When unstrained Sc2O3 (Ia-3) is measured, the band gap is 5.7 eV. At the HSE06 level, monoclinic Sc2O3 (+1.5% uniaxial strain parallel to [001]) shows a theoretical energy band gap of 5.2 eV. At the HSE06 level, trigonal Ga6P2As3Sb [P3m1, trigonal] (in the Al6P2As3Sb lattice) shows a theoretical energy band gap of 0.3 eV. According to r²SCAN+rVV10, trigonal SrPbCu2O2S2 [P3m1, trigonal] has a theoretical energy band gap of 0.0 eV. At the HSE06 level, tetragonal Si7C [I-42m, tetragonal] (under 2.5 GPa pressure) shows a theoretical energy band gap of 1.0 eV. In the lab, Al2O3 (α, R-3c) shows a band gap of 8.8 eV (direct). At the GW (G₀W₀@PBEsol) level, monoclinic Al2O3 [C2/m, monoclinic] shows a theoretical energy band gap of 7.2 eV. In the lab, unstrained BeO (P63mc) shows a band gap of 10.6 eV. At the PBEsol level, wurtzite BeO [P6_3mc, hexagonal] (+1.5% biaxial strain parallel to (11-20)) shows a theoretical energy band gap of 7.3 eV. At the r2SCAN level, NaRhS2 [P-3m1] (+2% uniaxial strain along [11-20], other dimensions held) shows a theoretical energy band gap of 1.2 eV. According to r²SCAN+D3(BJ), trigonal HfZrO [P3m1, trigonal] (+3.6% shear, axes [0001] and [1-100]) has a theoretical energy band gap of 0.0 eV. According to DD-RSH-CAM+SOC, monoclinic ordered Sn0.25Ge0.75S2 [C2/m, monoclinic] has a theoretical energy band gap of 1.6 eV. Experiment gives Rh5Ge3 (Pbam) a band gap of 0 eV (a metal, no gap). According to optB88-vdW, orthorhombic Rh5Ge3 [Cmmm, orthorhombic] has a theoretical energy band gap of 0.0 eV. Measurements on YCuTe2 (low-temperature trigonal, P-3m1) find a band gap of 0.6 eV (ceramic). According to M11, trigonal YCuTe2 [P3m1, trigonal] has a theoretical energy band gap of 5.7 eV. At the r2SCAN level, monoclinic Sr2Bi2O2Te3 [C2/m, monoclinic] shows a theoretical energy band gap of 1.1 eV.